First-principles data

Measurements on AlNi (Pm-3m) find a volume of 11.96 Å³/atom (diffraction). At the PBEsol level, AlNi (P-3m1) shows an atomic volume of 12.6 A^3/atom.
At the PET-OMAD-S (machine-learned potential) level, gallium antimonide (GaSb) ((001)-plane biaxial strain: +1.2%) shows an atomic volume of 28.8 A^3/atom.
When RuAl (Pm-3m) is measured, the volume is 13.39 Å³/atom (diffraction). According to PW91, B2 ruthenium aluminide (Pm-3m) has an atomic volume of 13.7 A^3/atom.
In experiments on NaYS2 (R-3m), the volume is 22.49 Å³/atom (302 K, diffraction). According to PBEsol, sodium yttrium sulfide (NaYS2) (R-3m) has an atomic volume of 22.1 A^3/atom.
According to PBE, GaAl2N3 (P3m1) has an atomic volume of 11.0 A^3/atom.
As measured, BN (F-43m) has a volume of 5.91 Å³/atom (diffraction). At the vdW-DF-cx level, boron nitride (BN) (Fmm2) shows an atomic volume of 8.7 A^3/atom.
Measurements on GaAs (F-43m) at ambient pressure find a volume of 22.59 Å³/atom (diffraction). According to LDA, zinc-blende GaAs (F-43m) (at 4 GPa) has an atomic volume of 21.3 A^3/atom.
At the PBE level, Ge3Si (P-4m2) ((001)-plane biaxial strain: -3%) shows an atomic volume of 22.1 A^3/atom.
In the lab, unstrained Pd (Fm-3m) shows a volume of 14.71 Å³/atom (diffraction). At the PBEsol level, palladium (Pd) ((001)-plane biaxial strain: +2.25%) shows an atomic volume of 14.7 A^3/atom.
As measured, PbTiO3 (P4mm) has a volume of 12.68 Å³/atom (298 K, diffraction). According to PBEsol, tetragonal lead titanate has an atomic volume of 12.7 A^3/atom.
When ZnS (P63mc) is measured, the volume is 19.81 Å³/atom (diffraction). At the Stillinger-Weber (force field) level, wurtzite zinc sulfide shows an atomic volume of 19.7 A^3/atom.
Experimentally, unstrained ZnSe (F-43m) has a volume of 22.76 Å³/atom (diffraction). According to PBEsol, zinc selenide (ZnSe) ((001)-plane biaxial strain: +2%) has an atomic volume of 22.6 A^3/atom.
In experiments on PbS (Fm-3m) at ambient pressure, the volume is 26.06 Å³/atom (250 K, diffraction). According to PBEsol, rock-salt lead sulfide (P = 1 GPa) has an atomic volume of 25.2 A^3/atom.
Measurements on unstrained ScCuS2 (P3m1) find a volume of 18.40 Å³/atom (diffraction). According to rev-vdW-DF2, ScCuS2 (P3m1) (uniaxial strain ε = +1.6% along [0001]) has an atomic volume of 18.3 A^3/atom.
When CdTe (F-43m) at ambient pressure is measured, the volume is 34.01 Å³/atom (diffraction). At the LAK level, cadmium telluride (CdTe) (P = 3 GPa) shows an atomic volume of 35.0 A^3/atom.
Experimentally, ZnTe (F-43m) has a volume of 28.22 Å³/atom (diffraction). According to LDA, zinc telluride (ZnTe) has an atomic volume of 27.7 A^3/atom.
According to PBEsol, InAl2BN4 (P-42m) (+1% uniaxial strain along [001]) has an atomic volume of 10.2 A^3/atom.
As measured, unstrained CaO (Fm-3m) has a volume of 13.92 Å³/atom (300 K, diffraction). At the rigid-ion Morse (force field) level, calcium oxide (CaO) (uniaxial strain ε = -1.5% along [001]) shows an atomic volume of 13.5 A^3/atom.
At the PET-OMAD-S (machine-learned potential) level, IrHg2 (P4/mmm) shows an atomic volume of 20.9 A^3/atom.
At the PBEsol level, half-Heusler TiCoSb (F-43m) shows an atomic volume of 16.4 A^3/atom.
Experimentally, HfPdSi (Pnma) has a volume of 16.05 Å³/atom (diffraction). At the PET-OMAD-S (machine-learned potential) level, HfPdSi (F-43m) shows an atomic volume of 18.0 A^3/atom.
According to PBE, nickel hydride (NiH) (Fm-3m) has an atomic volume of 6.4 A^3/atom.
As measured, Nb (Im-3m) at ambient pressure has a volume of 18.07 Å³/atom (diffraction). According to vdW-DF-cx, Nb (Im-3m) (at 8 GPa) has an atomic volume of 17.0 A^3/atom.
According to r²SCAN, D022 titanium trialuminide (P = 6 GPa) has an atomic volume of 14.9 A^3/atom.